Simulation summary

We ran r²SCAN on Hf2CAs (space group P63/mmc) and found that its ρ is 11.64 g/cm^3, its E_compound − E_competing phases is 20 meV atom⁻¹, its atomization energy per atom is 6.90 eV per atom and its total DOS at the Fermi energy is 0.46 per eV per atom. We ran HSE on Ba3Y4O9 (space group R-3) and found that its calculated energy band gap is 5.1 eV. Measurements on Ba3Y4O9 (R3) find a band gap of 5.59 eV (powder, diffuse reflectance). When AlTi2C MAX phase (space group P63/mmc) is calculated with r²SCAN, the surface energy γ of the lowest-energy face in its most stable termination at the carbon-rich limit is 1.63 J m⁻² and the WF of the most easily formed facet in its most stable termination at the carbon-rich chemical potential limit is 4.24 eV. We ran r²SCAN on Al4SiC4 (space group Pnma) and found that its ρ is 3.04 g/cm^3, its E_compound − E_competing phases is 32 meV atom⁻¹ and its atomization energy per atom is 5.70 eV per atom. Measurements on Al4SiC4 (hexagonal, P63mc) find a density of 3.03 g/cm³. When Pd2LaSi2 (space group I4/mmm) is calculated with r²SCAN, the average energy of a set of vacancies is 1.68 eV. When C6H12O8·H2O (space group P-1) is calculated with HSE, the calculated direct gap E_g^dir is 7.28 eV. We ran r²SCANh on Sr8Pt7HfTe8O48 (space group P312) and found that its heat of formation is -1.7 eV per atom. We ran r²SCAN on Au4Ag4Ba3 (space group Immm) and found that its mean atomic volume is 27 A^3/atom.